First-principles data

- LaTi2Al20 (Fd-3m): DFT-r2SCAN volume per atom 17.1 Å³/atom [measured: volume = 17.52 Å³/atom (298 K, diffraction)]
- roquesite (CuInS2): rVV10 volume per atom 22.1 Å³/atom [measured: volume = 21.04 Å³/atom (diffraction)]
- 1T-CrTe2: PBE0 volume per atom 26.4 Å³/atom
- L21 Ni2HfGa: RPBE volume per atom 14.5 Å³/atom [measured: volume = 13.81 Å³/atom (diffraction)]
- rock-salt CsF: DFT-HSE06 volume per atom 27.9 Å³/atom [measured: volume = 27.11 Å³/atom (diffraction)]
- brannerite-type MgV2O6 (C2/m): PBE+U (remark: it relaxed far from the starting structure) volume per atom 13.8 Å³/atom [measured: volume = 11.28 Å³/atom (diffraction)]
- MoBr3 (Pmmn): DFT-HSE06 volume per atom 37.4 Å³/atom [measured: volume = 28.70 Å³/atom (298 K, diffraction)]
- Cu2O(SO4) (C2/m): AM05 volume per atom 12.2 Å³/atom [measured: volume = 11.94 Å³/atom (diffraction)]
- NbSe3 (P2_1/m): r2SCAN+D4 volume per atom 22.0 Å³/atom [measured: volume = 21.24 Å³/atom (diffraction)]
- ZrSiS (P4/nmm): B3LYP volume per atom 17.6 Å³/atom [measured: volume = 16.86 Å³/atom (diffraction)]
- GdPt (Pnma): DFT-r2SCAN volume per atom 22.6 Å³/atom [measured: volume = 22.25 Å³/atom (diffraction)]
- MgCu2 (Fd-3m): revPBE+D3 volume per atom 13.4 Å³/atom [measured: volume = 14.42 Å³/atom (diffraction)]
- rutile-type ZnF2: vdW-DF-cx volume per atom 11.7 Å³/atom [measured: volume = 11.55 Å³/atom (diffraction)]
- Ba2GdInSe5 (Cmc21): r2SCANh volume per atom 30.6 Å³/atom [measured: volume = 29.57 Å³/atom (153 K, diffraction)]
- HgCl (I4/mmm): MS2 volume per atom 28.4 Å³/atom [measured: volume = 27.35 Å³/atom (diffraction)]
- L21 Ni2HfSn: HSEsol volume per atom 14.7 Å³/atom [measured: volume = 15.19 Å³/atom (diffraction)]
- KCu3S2 (C2/m): r2SCAN+D4 volume per atom 17.4 Å³/atom [measured: volume = 18.23 Å³/atom (diffraction)]
- tetragonal BiOCl (P4/nmm): revTPSS volume per atom 18.9 Å³/atom [measured: volume = 18.49 Å³/atom (293 K, diffraction)]
- ottemannite Sn2S3: SCAN volume per atom 24.5 Å³/atom [measured: volume = 23.28 Å³/atom (diffraction)]
- Ba5(BO3)3F (Pnma): rVV10 volume per atom 16.4 Å³/atom [measured: volume = 16.12 Å³/atom (293 K, diffraction)]
- MnPd (Pm-3m): SCAN volume per atom 14.5 Å³/atom [measured: volume = 15.63 Å³/atom (diffraction)]
- spinel NiCr2O4 (Fd-3m): revPBE volume per atom 10.6 Å³/atom [measured: volume = 10.24 Å³/atom (302 K, diffraction)]
- rock-salt HfN: rev-vdW-DF2 volume per atom 11.6 Å³/atom [measured: volume = 11.53 Å³/atom (diffraction)]
- ScAu2 (I4/mmm): MACE-MPA-0 (a learned potential that was trained on PBE), at its own relaxed structure and not DFT's volume per atom 18.8 Å³/atom